Simulation summary

SevenNet-0 (machine-learned potential) gives Ti6C5O in C2/m a K0 of 257 GPa.

DFT (r2SCAN) predicts that orthorhombic Li3PSe4 in Pmn2_1, #31 has a K0 of 28 GPa.

PET-OMat-S (machine-learned potential) predicts that tetragonal Al8Ga4PtNiLa2 in I4/mmm, #139 has a K0 of 84 GPa.

PET-MAD-S 1.6 (machine-learned potential) gives NaCaLuF6 in P3 a K0 of 87 GPa.

PET-OMat-S (machine-learned potential) predicts that trigonal VInCaF6 in P312, #149 has a K0 of 27 GPa.

DFT-PBEsol predicts that cubic Pb3SiO in Pm-3m, #221 has a K0 of 64 GPa.

PET-MAD-S 1.6 (machine-learned potential) predicts that orthorhombic ordered AgCl0.5I0.25Br0.25 in Ama2, #40 has a K0 of 24 GPa.

DFT-PBEsol gives tetragonal Ga2Pd9Ta in I4/mmm, #139 (I4/mmm chemical order, 67% hetero-pairs) a K0 of 202 GPa.

DFT-PBEsol predicts that L12 LaPd3 in Pm-3m (remark: doubtful: differences from other cells or methods may come from unequal k-meshes, smearings or other settings) has a K0 of 131 GPa.

MACE-MPA-0 (machine-learned potential) gives rhombohedral ordered Cd0.75Mg0.25S0.5Se0.5 in R-3m, #166 a K0 of 65 GPa.

MACE-MPA-0 (machine-learned potential) gives tetragonal RhCoNb6 in P-4m2, #115 a K0 of 196 GPa.

MACE-MPA-0 (machine-learned potential) gives CdAl2SiO6 in R3 a K0 of 191 GPa.

As measured, Na3P (hexagonal Na3As-type, P63/mmc) has a bulk modulus of 26.5 GPa (powder, 300 K, XRD pressure-volume data). DFT (r2SCAN) gives Na3P in Pm-3m a K0 of 14 GPa.

DFT-PBEsol predicts that orthorhombic AlFeMn2V2 in Cmcm, #63 has a K0 of 214 GPa.

hybrid DFT (HSE06) predicts that cubic NiLuLiSi in F-43m, #216 has a K0 of 107 GPa.

DFT-PBEsol predicts that CrV3 in P4/nmm has a K0 of 216 GPa.

PET-OMat-S (machine-learned potential) predicts that LaTiNi2Ge2 in P-3m1 has a K0 of 105 GPa.

DFT (r2SCAN) predicts that Cd3HgSSe3 in P3m1 has a K0 of 53 GPa.

DFT (LDA) predicts that trigonal Rb3ClBr2 in P-3m1, #164 has a K0 of 20 GPa.

MACE-MPA-0 (machine-learned potential) predicts that monoclinic W5Ta2Nb in Pm, #6 has a K0 of 310 GPa.

DFT-PBEsol predicts that tetragonal Zn2Rh4TiMg in P4/mmm, #123 has a K0 of 185 GPa.

PET-OMat-S (machine-learned potential) predicts that tetragonal MnLaSb2 in P4/nmm, #129 has a K0 of 47 GPa.

PET-MAD-S 1.6 (machine-learned potential) gives Hf2RhAu3 in P4mm a K0 of 157 GPa.

rVV10 gives tetragonal Nb2Se in P4/nmm, #129 a K0 of 76 GPa.